DFT results

LDA predicts that Cs2CdSe2O6 in R-3m (at the lattice parameters of Rb2CdSe2O6) (remark: without LO-TO splitting) has a highest phonon wavenumber at q = 0 (without LO–TO splitting) of 820 cm⁻¹.
PBEsol predicts that Sc2O2S in P63/mmc (+1.5% uniaxial strain along [1-100]) has an average electron effective mass of 0.79 m0.
EAM (force field) predicts that intermetallic TaWMo3Cu in R3m has a bulk modulus B0 of 229 GPa.
PET-OMat-S (machine-learned potential) predicts that In2PSb in R3m has a minimum optical phonon frequency ω_min at the Γ point (imaginary modes negative) of 37.70 cm⁻¹.
PET-OMAD-S (machine-learned potential) predicts that SnSi7C8 in Pm (under biaxial strain of +1.5% in the (001) plane) has an energy difference ΔE with respect to the unstrained lattice of 7.697 meV/atom and an average in-plane stress (tensile positive) of 7.304 GPa.
PET-MAD-S 1.6+D3(BJ) (machine-learned potential) gives S in P3221 (+3% uniaxial strain along [1-100]) an energy difference ΔE with respect to the unstrained lattice of 0.585 meV/atom and a σ (uniaxial, tension positive) of 0.228 GPa.
MACE-MPA-0 (machine-learned potential) predicts that osmium cobalt nickel silicide (OsCoNiSi6) in P3m1 has an arithmetic mean of the Voigt and Reuss shear moduli of 31.30 GPa, an E_Hill of 88.49 GPa, an elastic tensor component C11 of 210.5 GPa, an elastic tensor component C12 of 146.2 GPa, an elastic tensor component C13 of 142.1 GPa and an elastic tensor component C33 of 259.7 GPa.
PBE predicts that 2H-cuprous aluminate (under biaxial strain of -3.6% in the (0001) plane) (remark: without LO-TO splitting) has a highest phonon wavenumber at q = 0 (without LO–TO splitting) of 859 cm⁻¹. Measurements on unstrained CuAlO2 (delafossite, R-3m) find a highest zone-centre phonon of 767 cm⁻¹ (powder, Raman spectroscopy).